According to GGA-PBEsol, AlAg₂Au₂ (space group I4/mmm) (remark: without LO-TO splitting) has a maximum zone-center phonon frequency (no LO-TO splitting) of 262 cm⁻¹.
According to GGA-PBEsol, WScMg₂S₃O₃ (space group P1) has a min. optical phonon freq. at Γ (imag. as negative) of 107.9 cm⁻¹.
At the HSE06+D3(BJ) level, Se2S (space group C2) (+1.2% biaxial strain in the (010) plane) shows a calculated smallest direct gap of 2.175 eV.
According to DFT-LDA, chromium disilicide (space group P6₄22) (remark: doubtful: it includes the strain energy of another functional's geometry) has a ΔEf of -0.4 eV/atom. As measured, it has a formation enthalpy of -24 kcal/mol (C40).
According to r²SCAN, wurtzite InAs (space group P63mc) (remark: without LO-TO splitting) has a maximum zone-center phonon frequency (no LO-TO splitting) of 212 cm⁻¹. In experiments on InAs (P63mc), the highest zone-centre phonon is 217.2 cm⁻¹ (nanostructure, 78 K, Raman scattering).
At the PET-OMat-S (machine-learned potential) level, Ga₃IrCa (space group I4mm) shows a volume per atom of 20 Å³ per atom.
At the HSE level, Sn₃Zn₂MgO₆ (space group Fmm2) shows a calculated band gap Eg of 2.5 eV.
At the GGA-PBEsol level, AgCu₃V₆ (space group Amm2) shows a bulk elastic modulus of 183 GPa.
At the GGA-PBEsol level, NiZr₂Hf (space group P4/mmm) shows a volume per atom of 19 Å³ per atom.
According to r2SCAN+rVV10, germanium(II) telluride (space group P3m1) has a near-Fermi-level density of states (DOS, window half-width ≈ 0.4 eV) of 0.113 states/eV per atom.
According to Stillinger-Weber (force field), Cd₅S₃Te₂ (space group I4̄m2) (-1.5% axial strain in the [001] direction) has a strain energy of 1.201 meV/atom and an applied uniaxial stress (σ > 0 for tension) of -0.904 GPa.
According to HSE, GaAgSTe (space group I2₁2₁2₁) has a calculated smallest direct gap of 1.573 eV.